Calculated properties

Calculations on tetragonal Cs₂PdCuCl₆ [I4/mmm, no. 139] with HISS yield a calculated energy band gap of 0.00 eV.

Calculations on tetragonal CuHg₂GaSe₄ [I4̄, no. 82] with PBEsol+D3(BJ) yield a calculated energy band gap of 0.00 eV.

Calculations on Sr2Sc [I4/mmm] with LDA yield a calculated energy band gap of 0.00 eV.

Calculations on tetragonal TiCo₄Ge₃ [I4/mmm, no. 139] with PBEsol+DMFT yield a calculated energy band gap of 0.00 eV.

Calculations on trigonal CsYW₂O₈ [P3̄m1, no. 164] with PBEsol yield a calculated energy band gap of 4.58 eV.

Calculations on hexagonal IrGa [P6₃/mmc, no. 194] with HSE03 yield a calculated energy band gap of 0.00 eV.

With HSE06, we obtain for cubic C [Fd3̄m, no. 227] (uniaxial strain ε = +2.4% along [111]) a calculated energy band gap of 5.30 eV. In experiments on unstrained C (diamond, Fd-3m), the band gap is 5.48 eV (298 K).

With r2SCANh, we obtain for triclinic LiS [P1̄, no. 2] (keeping the LiSe lattice) a calculated energy band gap of 2.90 eV.

With LDA, we obtain for cubic Rb₂AgAlCl₆ [Fm3̄m, no. 225] a calculated energy band gap of 1.99 eV.

Calculations on trigonal Zr₂TiS₂Se₄ [P3m1, no. 156] with r2SCAN+D3(BJ)+SOC (remark: doubtful: the gap is so narrow that the bands may be crossed or inverted) yield a calculated energy band gap of 0.14 eV.

Calculations on rhombohedral NaLuPo₂ [R3̄m, no. 166] (uniaxial strain ε = +1.6% along [112̄0]) with revTPSS yield a calculated energy band gap of 1.01 eV.

Calculations on orthorhombic Ba₆PtAg [Amm2, no. 38] with HSE06 yield a calculated energy band gap of 0.00 eV.

Calculations on rhombohedral LiAgPb₂I₆ [R3, no. 146] (external pressure of 6 GPa) with DSH yield a calculated energy band gap of 3.44 eV.

With AM05, we obtain for monoclinic KO₂F₂ [C2/m, no. 12] (remark: doubtful: it relaxed to a cell whose proportions differ from the given one's by over 8%) a calculated energy band gap of 0.00 eV.

Calculations on Lu3AuO6 [P-1] (on the lattice of Lu3CuO6) with HSE06 yield a calculated energy band gap of 3.90 eV.

Calculations on hexagonal SrTe [P6₃/mmc, no. 194] (uniaxial strain ε = +2.4% along [112̄0]) with LDA yield a calculated energy band gap of 1.69 eV. Measurements on unstrained SrTe (Fm-3m) find a smallest direct gap of 3.6 eV (optical spectroscopy).

Calculations on zinc-blende HgS with ωB97X yield a calculated energy band gap of 4.47 eV. Measurements on HgS (F-43m) find an optical gap of 0.54 eV (film, absorption edge from transmission and reflection).

With HSE06, we obtain for α-Ge₃N₄ (+3.6% (112̄0) biaxial strain, out-of-plane dimension fixed) a calculated energy band gap of 3.05 eV.

Calculations on In2Ga4AlAsSb6 [Cm] with r²SCAN yield a calculated energy band gap of 0.33 eV.

With Hartree-Fock, we obtain for rhombohedral Ga₂Al₅As₂Sb₅ [R3m, no. 160] a calculated energy band gap of 6.36 eV.

Calculations on Rb2GeCl5Br [I4mm] with r²SCAN yield a calculated energy band gap of 2.04 eV.

Calculations on tetragonal ZrPbTe [P4/nmm, no. 129] (keeping the ZrGeTe lattice) with HSE06 yield a calculated energy band gap of 0.00 eV.

With PBE0, we obtain for monoclinic La₃NOS₂ [C2/m, no. 12] a calculated energy band gap of 3.64 eV.

With HSEsol, we obtain for As4Te3 [R-3m] a calculated energy band gap of 0.00 eV.